Boltzmann equation in r2SCAN+rVV10 run on Zn2Sn2As3P (C2) finished: r2SCAN BTE coherent share of κ_lat at 300 K = 0.54 %, r2SCAN Boltzmann-transport lattice thermal conductivity anisotropy (highest/lowest direction) at 300 K = 1.11, lattice contribution to the thermal conductivity along the least conducting axis at 300 K, calculated by solving the BTE with the r²SCAN functional = 17.53 W/(m K), mean fractional phonon linewidth at T = 300 K from r²SCAN Boltzmann transport calculations = 1.05 %, direction-averaged lattice thermal conductivity κL at 300 K from dispersion-corrected r2SCAN = 18.6 W/(m K); vs experiment: ZnSnP0.5As1.5 (alloy, I-42d): thermal conductivity 2.8 W/(m K) (300 K, flash thermal diffusivity)
Boltzmann equation in r2SCAN run on hexagonal YGaO3 (P63cm) finished: r2SCAN BTE coherent share of κ_lat at 300 K = 6.83 %, r2SCAN Boltzmann-transport lattice thermal conductivity anisotropy (highest/lowest direction) at 300 K = 1.54, smallest principal value of the lattice thermal conductivity tensor at 300 K calculated with the r²SCAN functional = 9.50 W/(m K), mean fractional phonon linewidth at T = 300 K from r²SCAN Boltzmann transport calculations = 2.78 %, mean κ_lat at T = 300 K obtained by solving the phonon Boltzmann equation with r2SCAN force constants = 11.27 W/(m K)
Boltzmann equation in r2SCAN run on chalcopyrite BeGeAs2 finished: r2SCAN BTE coherent share of κ_lat at 300 K = 0.30 %, r2SCAN Boltzmann-transport lattice thermal conductivity anisotropy (highest/lowest direction) at 300 K = 1.03, lattice contribution to the thermal conductivity along the least conducting axis at 300 K, calculated by solving the BTE with the r²SCAN functional = 45.17 W/(m K), mean fractional phonon linewidth at T = 300 K from r²SCAN Boltzmann transport calculations = 0.24 %, mean κ_lat at T = 300 K obtained by solving the phonon Boltzmann equation with r2SCAN force constants = 46.10 W/(m K)
Boltzmann equation in r2SCAN+rVV10 run on Ga4SnSb2Se (I-42m) finished: r2SCAN BTE coherent share of κ_lat at 300 K = 0.88 %, r2SCAN Boltzmann-transport lattice thermal conductivity anisotropy (highest/lowest direction) at 300 K = 1.21, lattice contribution to the thermal conductivity along the least conducting axis at 300 K, calculated by solving the BTE with the r²SCAN functional = 9.62 W/(m K), mean fractional phonon linewidth at T = 300 K from r²SCAN Boltzmann transport calculations = 0.77 %, mean κ_lat at T = 300 K obtained by solving the phonon Boltzmann equation with r2SCAN force constants = 10.98 W/(m K)
Boltzmann equation in r2SCAN run on aragonite-type LaBO3 finished: r2SCAN BTE coherent share of κ_lat at 300 K = 7.00 %, r2SCAN Boltzmann-transport lattice thermal conductivity anisotropy (highest/lowest direction) at 300 K = 1.01, lattice contribution to the thermal conductivity along the least conducting axis at 300 K, calculated by solving the BTE with the r²SCAN functional = 4.07 W/(m K), mean fractional phonon linewidth at T = 300 K from r²SCAN Boltzmann transport calculations = 2.20 %, directionally averaged lattice contribution to the thermal conductivity at 300 K (DFT, r2SCAN) = 4.09 W/(m K)
Boltzmann equation in r2SCAN run on HfSnO4 (P2/c) finished: r2SCAN BTE coherent share of κ_lat at 300 K = 1.94 %, r2SCAN Boltzmann-transport lattice thermal conductivity anisotropy (highest/lowest direction) at 300 K = 1.50, lattice contribution to the thermal conductivity along the least conducting axis at 300 K, calculated by solving the BTE with the r²SCAN functional = 12.52 W/(m K), mean fractional phonon linewidth at T = 300 K from r²SCAN Boltzmann transport calculations = 1.09 %, mean κ_lat at T = 300 K obtained by solving the phonon Boltzmann equation with r2SCAN force constants = 15.89 W/(m K), isotropically averaged lattice contribution to the thermal conductivity for a crystallite size of 20 nm at 300 K (DFT, r2SCAN) = 5.3 W/(m K)
Boltzmann equation in r2SCAN run on YAsO4 (P21/c) finished: r2SCAN BTE coherent share of κ_lat at 300 K = 15.24 %, r2SCAN Boltzmann-transport lattice thermal conductivity anisotropy (highest/lowest direction) at 300 K = 1.11, lattice contribution to the thermal conductivity along the least conducting axis at 300 K, calculated by solving the BTE with the r²SCAN functional = 3.01 W/(m K), mean fractional phonon linewidth at T = 300 K from r²SCAN Boltzmann transport calculations = 2.18 %, mean κ_lat at T = 300 K obtained by solving the phonon Boltzmann equation with r2SCAN force constants = 3.14 W/(m K)
Boltzmann equation in r2SCAN+rVV10 run on Bi2AsS2 (C2/m) finished: r2SCAN BTE coherent share of κ_lat at 300 K = 5.60 %, r2SCAN Boltzmann-transport lattice thermal conductivity anisotropy (highest/lowest direction) at 300 K = 2.96, lattice contribution to the thermal conductivity along the least conducting axis at 300 K, calculated by solving the BTE with the r²SCAN functional = 1.18 W/(m K), mean fractional phonon linewidth at T = 300 K from r²SCAN Boltzmann transport calculations = 3.15 %, mean κ_lat at T = 300 K obtained by solving the phonon Boltzmann equation with r2SCAN force constants = 2.01 W/(m K)